IrP2 (C2/c)
functional: DFT (r2SCAN)
volume: 15.3 Å³ per atom

Fe3Ga2Al6 (P-1)
functional: DFT (r2SCAN)
volume: 13.8 Å³ per atom

trirutile-type MgTa2O6
functional: r²SCAN+rVV10
volume: 11.3 Å³ per atom
lab value: volume 11.38 Å³/atom (diffraction)

MnGeO4 (Cmmm)
functional: DFT (r2SCAN)
volume: 9.3 Å³ per atom

BeGeN2 (Pmc21)
functional: r²SCAN+rVV10
volume: 9.1 Å³ per atom

MnSn2Sb3Te2 (R-3m)
functional: DFT (r2SCAN)
volume: 28.8 Å³ per atom

Y4Se3S (P4/mmm)
functional: r²SCAN+rVV10
volume: 23.0 Å³ per atom

Al2SeS2 (P3m1)
functional: r²SCAN+rVV10
volume: 20.7 Å³ per atom

Zr3Ti2Rh3 (P63/mcm)
functional: DFT (r2SCAN)
volume: 17.8 Å³ per atom

Cu2MoO4 (I41/a)
functional: r²SCAN+U
volume: 17.9 Å³ per atom

FePt2SbO8 (Immm)
functional: r²SCAN+U
volume: 11.0 Å³ per atom

HfTiN2 (P63/mmc)
functional: DFT (r2SCAN)
volume: 10.7 Å³ per atom